Calculated properties

Crystal, Space group, Case, Theory, Remark, Calculated smallest direct gap [eV], experiment
cubic strontium sulphide, Fm-3m, at the lattice parameters of CaS, GGA-PBE, -, 2.870, "unstrained SrS (phase not stated): smallest direct gap = 4.83 eV (2 K, at X)"
rhombohedral lanthanum lutetium aluminum oxide (LaLuAl2O6), R32, +2.4% biaxial strain parallel to (0001), GGA-PBE, -, 4.878, -
rhombohedral indium gallium phosphide (In3GaP4), R3m, uniaxially strained by -1% along [0001], GGA-PBE, -, 0.426, "In0.75Ga0.25P (P63mc): band gap = 1.6 eV (nanostructure, 10 K, photoluminescence assigned to band-to-band emission)"
orthorhombic potassium triselenide, Cmc2_1, -, HSE06@PBE, -, 1.456, -
tetragonal yttrium scandium gallium nitride (YSc4GaN6), P4mm, at the lattice parameters of YSc4InN6, PBE0, -, 1.781, -
CsRbAu2, Fm-3m, -, HSEsol, -, 2.017, -
monoclinic lead yttrium indium telluride (Pb2YInTe5), P2_1, -, HSE06@PBE, -, 1.711, -
trigonal bismuth gallium nitride (BiGa2N3), P3m1, -, HSE03, -, 0.316, -
AlBN2, P3m1, -, GGA-PBEsol, -, 5.005, -
tetragonal strontium zirconium tin oxide (Sr2ZrSnO6), P4/mmm, -, r2SCAN meta-GGA, -, 4.604, -
triclinic rubidium silver indium bromide (RbAgIn2Br8), P-1, pressurized to 1 GPa, HSE06@PBE, -, 2.002, -
trigonal SnSi3O8, P3, pressurized to 1.5 GPa, HSE06@PBE, -, 5.486, -
monoclinic In2GaAlS5O, Cm, uniaxially strained by -2.4% along [010], GGA-PBEsol, -, 0.558, -
trigonal cadmium zinc sulfide (CdZnS2), P3m1, "-3% biaxial strain in (11-20), no Poisson relaxation", GGA-PBE, -, 1.597, -
rhombohedral gallium telluride (Ga7Te10), R32, uniaxially strained by -1.2% along [1-100], HSE06@PBE, -, 1.609, -
spinel MgRh2O4, -, "uniaxial ε_[001] = -3%, ε_⊥ = 0", GGA-PBEsol, -, 1.086, -
tetragonal hafnium titanate, P-4m2, -, GW (G0W0@PBE), -, 3.918, -
germanium monoselenide, -, 2D sheet, GLLB-SC, -, 1.500, -
trigonal SnPt2S3Se3, P3m1, uniaxially strained by +1.5% along [11-20], r2SCAN+D3(BJ), -, 0.987, -
monoclinic lanthanum tantalate, -, -, GGA-PBE, -, 3.534, -
cubic barium tin oxide, -, "uniaxial ε_[001] = -1.5%, ε_⊥ = 0", PBE+SOC, -, 0.978, "unstrained BaSnO3 (cubic perovskite, Pm-3m): smallest direct gap = 3.57 eV (single crystal, 300 K, STEM-EELS)"
Na6LiAgS4, C2/m, +2% biaxial strain in the (010) plane, GGA-PBE, -, 2.586, -
trigonal In2AlP2As, P3m1, +1.5% biaxial strain parallel to (0001), GW (G0W0@PBE), -, 1.137, -
tetragonal calcium scandium germanide (CaSc2Ge2), P4mm, -, HSE06 hybrid DFT, -, 1.076, -
GeSi2O6, C222, "-2.25% uniaxial strain along [001], other dimensions held", r2SCAN+rVV10, -, 5.413, -
orthorhombic silver copper sulfide, Cmcm, +1.5% biaxial strain parallel to (100), revPBE+D3(BJ), doubtful: the gap is so narrow that the bands may be crossed or inverted, 0.105, "unstrained AgCuS (room-temperature orthorhombic (beta), Cmc21): band gap = 0.9 eV (optical diffuse reflectance)"
tetragonal barium zirconium tin oxide (Ba2ZrSnO6), P4/mmm, -, GGA-PBEsol, -, 2.647, "BaZr0.5Sn0.5O3 (alloy, Pm-3m): band gap = 4.2 eV (UV-vis diffuse reflectance at room temperature)"
Mg3ZnO4, Cmmm, -2% biaxial strain in the (001) plane, DFT-LDA, -, 3.569, -
trigonal magnesium zinc oxide (Mg2ZnO3), P-3m1, +1.5% biaxial strain parallel to (0001), WC, -, 3.057, -
Zn2As3I, C2/c, -0.75% uniaxial strain along [010], PBE+D3, -, 1.202, -
trigonal HfSSe, P3m1, "+1% biaxial strain in (0001), no Poisson relaxation", B3PW91, -, 2.843, -
tetragonal Ba3Sn2 intermetallic, P4_32_12, -, GGA-PBEsol, -, 0.598, -